Simulation summary

## KAgVF₆ (F4̄3m)
GGA-PBE results
net magnetization: 0.11 μB per atom

## tausonite (SrTiO₃)
HSE results
calculated electronic band gap: 3.18 eV
expt.: band gap = 3.2 eV (298 K)

## Ti₂N₂O (Cmc2₁), -3% (100) biaxial strain
SevenNet-0+D3(BJ) (machine-learned potential) results
volume: 14.7 A^3/atom

## Zr₃Si₃N₈ (C2)
PET-OMAD-S+D3(BJ) (machine-learned potential) results
lowest zone-center optical phonon frequency (negative if imaginary): 114.8 cm⁻¹

## InPtAgGa (F4̄3m)
rev-vdW-DF2 results
volume: 17.9 A^3/atom

## demicheleite-(Cl) (BiSCl) (Pnma), under uniaxial strain of -1.5% in the [010] direction
DFT-LDA results
electron band mass: 0.87 mₑ

## Mn₃InC (Pm3̄m), spin-polarized, FM
revPBE results
net magnetization: 0.89 μB per atom

## GeSiCSn (Pmm2)
PBEsol+D3(BJ) results
calculated electronic band gap: 0.00 eV

## LuPO₄ (P6₂22)
GGA-PBE results
remark: doubtful: it includes the strain energy of another functional's geometry
formation enthalpy: -2.86 eV per atom
expt.: LuPO4 (I41/amd): formation enthalpy = -3.378 eV/atom (powder, 298.15 K, oxide-melt solution calorimetry)

## MgPt3N3F3 (Pm), -1% biaxial strain in the (001) plane
GGA-PBE results
distance from Pt to its farthest first-shell neighbor: 2.109 Å
ε_zz (z normal to the (001) plane): 0.477 %

## Li3Pb (Fm-3m)
MACE-MPA-0 (machine-learned potential) results
bulk modulus B_0: 22 GPa

## Ba₂LaRuO₆ (C2/m)
MACE-MPA-0 (machine-learned potential) results
relative energy E_rel (reference: P1̄ structure): 0.00 meV/atom

## CdHgI₄ (P4̄m2), -0.75% (001) biaxial strain
PBE+D3 results
lowest zone-center optical phonon frequency (negative if imaginary): 15.98 cm⁻¹

## Ag3Fe2CoO6 (C2/m)
PBE+U results
a-axis lattice constant: 5.223 Å
lattice constant b: 9.049 Å
lattice parameter c: 6.465 Å
conventional unit-cell parameter β: 105.7 °

## Sn₄S₇Se (P3m1)
r2SCAN+D3(BJ) results
formation enthalpy: -0.56 eV per atom

## Hf₂WS₃Te₃ (Cm)
rev-vdW-DF2 results
volume: 23.7 A^3/atom

## CrFe₃ (R3̄m)
r²SCAN results
remark: not the ground state; doubtful
density of states N(E) averaged over approximately E_F ± 0.2 eV: 1.024 states/eV per atom
average v_F: 2.689 10⁵ m/s
spin polarization around the Fermi energy: -26.18 %
highest spin magnetic moment among all atomic sites: 2.694 μ_B

## PtSn4 (Ccce), -0.75% biaxial strain in the (001) plane
GGA-PBEsol results
volume: 24.5 A^3/atom
expt.: unstrained PtSn4 (Ccce): volume = 23.39 Å³/atom (diffraction)

## As₄O₃S₃ (C2)
MACE-MPA-0+D3(BJ) (machine-learned potential) results
formation enthalpy: -0.68 eV per atom

## HgZrCO (P3m1)
mBJ results
electron band mass: 0.49 mₑ

## cubic MnZrF₆ (Fm3̄m)
GGA-PBE results
volume: 17.9 A^3/atom

## SmCo₂Ge₂ (I4/mmm), (001) biaxial strain, ε_∥ = -2.4%, ε_⊥ = 0
GGA-PBEsol results
net magnetization: 1.16 μB per atom

## pilsenite (Bi4Te3) (R-3m)
DFT-LDA results
remark: doubtful: it includes the strain energy of another functional's geometry
formation enthalpy: -0.15 eV per atom

## B3 AlP, under uniaxial strain of +2.4% in the [110] direction
r²SCAN results
directionally averaged hole effective mass (harmonic mean): 0.362 mₑ
E(ε) − E(0): 4.836 meV/atom
σ (uniaxial, tension positive): 3.116 GPa

## Hf₄ZrN₅ (I4/m), +0.8% (001) biaxial strain
r²SCAN results
volume: 11.7 A^3/atom

## AuAg₂CuIn (R3m), under 2 GPa
DFT-LDA results
remark: doubtful
density of states N(E) averaged over approximately E_F ± 0.2 eV: 0.262 states/eV per atom

## NaCl-type LaP
AM05 results
G_Hill: 45.99 GPa
Young's modulus (Voigt–Reuss–Hill average): 114.8 GPa
elastic stiffness constant C11: 176.2 GPa
elastic stiffness constant C12: 25.95 GPa
elastic stiffness constant C44: 32.74 GPa
VRH Poisson's ratio: 0.248

## fluorite-type CoSi₂ (Fm3̄m), under 10 GPa
GFN1-xTB (tight binding) results
remark: without LO-TO splitting
highest-frequency Γ mode without LO–TO splitting: 384 cm⁻¹

## Ag₂Cu₃ (R3̄m)
GGA-PBEsol results
volume: 13.7 A^3/atom

## Ba₅MoCr₄O₁₅ (Amm2)
PBE+U results
highest spin magnetic moment among all atomic sites: 2.790 μ_B

## Al₂AsSb (Pmn2₁)
PET-OMat-S (machine-learned potential) results
volume: 26.7 A^3/atom

## t-HfO₂
r2SCANh results
calculated minimum vertical band gap: 6.211 eV
expt.: HfO2 (phase not stated): smallest direct gap = 5.9 eV